DFT results

Experimentally, MoSe2 (2H, P63/mmc) has a density of 6.9 g/cm³. When MoSe2 [P42/mnm] is calculated with r2SCAN meta-GGA, the D_calc is 6.543 g/cm^3, the mean nearest-neighbor separation is 2.503 Å, the cell length a is 6.161 Å, the c-axis lattice parameter is 3.395 Å and the average Se-site bond length (3 nearest neighbors) is 2.510 Å.
Experiment gives unstrained C9H5N (P-1) a volume of 11.57 Å³/atom (173 K, diffraction). When C9H5N [P-1] (+0.75% (001) biaxial strain) is calculated with rVV10, the volume is 11 A^3/atom.
When Hg4STe3 [P-43m] (-0.75% (001) biaxial strain) is calculated with Stillinger-Weber (force field), the strain energy per atom is 0.595 meV per atom and the avg. in-plane stress (+ = tension) is -0.406 GPa.
When unstrained TeO2 (alpha-TeO2 (paratellurite), P41212) is measured, the smallest direct gap is 3.79 eV (powder, diffuse reflectance spectroscopy). We ran HSE06 hybrid DFT on paratellurite (tellurium dioxide) (uniaxial ε_[001] = +2%, ε⊥ = 0) and found that its theoretical minimum direct band gap is 4.214 eV.
When C3H6Cl6Si3 [P-1] (at 1 gigapascals) is calculated with r²SCAN+D3(BJ) (remark: without LO-TO splitting), the highest optical phonon frequency at Γ is 3119 cm-1.
We ran r2SCAN meta-GGA on LiScTaCoCu2Al3 [Pm] and found that its enthalpy of formation is -0.2 eV atom⁻¹.
When Sc2Rh4ZnPb [R-3m] is calculated with r2SCAN meta-GGA, the D_calc is 10.10 g/cm^3, the mean nearest-neighbor separation is 2.653 Å, the cell length a is 4.473 Å, the c-axis lattice parameter is 22.04 Å and the average Pb-site bond length (8 nearest neighbors) is 2.780 Å.
Measurements on LaFeO3 (Pnma) find a formation enthalpy of -1374 kJ/mol (298 K). We ran SCAN on cubic perovskite lanthanum orthoferrite and found that its enthalpy of formation is -2.8 eV atom⁻¹.
When Sc4ZrFe5 [P4/mmm] is calculated with MS-PBEl, the N(E) within ~0.2 eV of EF is 0.921 states/eV per atom, the spin polarisation near the Fermi level is -31.82 % and the maximum spin magnetic moment on a single atom is 1.063 μ_B.
When C16H6Cl2N4 [P21/c] (at 1 GPa) is calculated with DFT-LDA, the hole conductivity effective mass (directional harmonic mean) is 1.883 m_0.
We ran GGA-PBEsol on Cr11Si5 [Pm-3m] (remark: doubtful) and found that its volume is 11 A^3/atom.
We ran SevenNet-0 (machine-learned potential) on Sc2PtAl4Pb2 [I4/mmm] and found that its second-order elastic constant C11 is 116.7 GPa, its second-order elastic constant C12 is 53.08 GPa, its second-order elastic constant C13 is 56.32 GPa, its second-order elastic constant C33 is 138.2 GPa and its second-order elastic constant C44 is -4.45 GPa.
When C6H18F2N2Pd [C2/m] is calculated with mBEEF (remark: doubtful: it includes the strain energy of another functional's geometry), the enthalpy of formation is -0.4 eV atom⁻¹.
When Sr2Sc2O5 [P4/mmm] (on the lattice of Sr2Lu2O5) is calculated with HSE06 hybrid DFT (remark: doubtful), the hole conductivity effective mass (directional harmonic mean) is 1.206 m_0.
We ran r2SCAN meta-GGA on Nb8Co [I4/mmm] and found that its volume is 17 A^3/atom.
Measurements on CuSe (klockmannite, P63/mmc) find a density of 6.122 g/cm³ (298 K, X-ray density). When CuSe (copper monoselenide) [R3m] is calculated with r2SCAN meta-GGA, the D_calc is 5.870 g/cm^3, the mean nearest-neighbor separation is 2.353 Å, the cell length a is 3.787 Å, the c-axis lattice parameter is 29.22 Å and the average Se-site bond length (4 nearest neighbors) is 2.360 Å.
We ran r2SCAN meta-GGA on W4AuGeC2 [P-6m2] (remark: without LO-TO splitting) and found that its highest optical phonon frequency at Γ is 637 cm-1.
When CsPdO6Br [P312] (+1.5% (11-20) biaxial strain) is calculated with HSE06 hybrid DFT, the strain component in the direction normal to (11-20) is -0.807 %.
When CdAlAsTe [R3m] is calculated with MVS, the hole conductivity effective mass (directional harmonic mean) is 0.345 m_0.
Experimentally, CdSe (P63mc) has a volume of 28.05 Å³/atom (diffraction). We ran HSE06 hybrid DFT on rock salt cadmium selenide and found that its volume is 23 A^3/atom.
When Pt7Al3 [C2/m] is calculated with EAM (force field), the lowest zone-centre optic mode frequency (negative when imaginary) is 60.69 cm-1.
We ran optB88-vdW on Pb3STe2 [P-3m1] and found that its theoretical bandgap energy is 0.8 eV.
When MgV2O4 [Cmcm] (spins ferromagnetic) is calculated with HSE12s (remark: doubtful), the theoretical bandgap energy is 2.7 eV.
We ran GGA-PBEsol on PtLi8 [I4/mmm] (-3.6% (001) biaxial strain) and found that its N(E) within ~0.2 eV of EF is 0.392 states/eV per atom, its strain energy per atom is 3.203 meV per atom and its avg. in-plane stress (+ = tension) is -0.818 GPa.
When Pd4Ag5 [Immm] (+3% biaxial strain in the (100) plane) is calculated with rMS-RPBEl, the N(E) within ~0.2 eV of EF is 0.511 states/eV per atom.
When CsMoSeO6 [P312] is calculated with HSE06 hybrid DFT (remark: doubtful: it includes the strain energy of another functional's geometry), the enthalpy of formation is -1.3 eV atom⁻¹.
We ran r2SCAN meta-GGA on Sn3InN2 [P63/mmc] (at 16 gigapascals) and found that its N(E) within ~0.4 eV of EF is 0.240 states/eV per atom.
Experiment gives VPt3 (Pm-3m) a saturation moment per atom of 0.025 μB (4.2 K, high-field magnetization to 150 kOe). When Cu3Au-type VPt3 is calculated with v2-sregTM, the magnetic moment per atom is 0.3 μB/atom.
When HfTi2Ga4 [Immm] (at 8 gigapascals) is calculated with HISS, the theoretical bandgap energy is 0.0 eV.
In the lab, MgZn3O4 (alloy, P63mc) shows a band gap of 3.83 eV (film, optical absorption). We ran GGA-PBEsol on MgZn3O4 [Pm] (-0.75% [001] uniaxial strain) and found that its theoretical bandgap energy is 1.2 eV.
When HgZn4S3Se2 [Imm2] is calculated with HSE06 hybrid DFT, the volume is 22 A^3/atom.
We ran HSE06 hybrid DFT on CuGaCl4 [I-4] and found that its theoretical minimum direct band gap is 3.946 eV.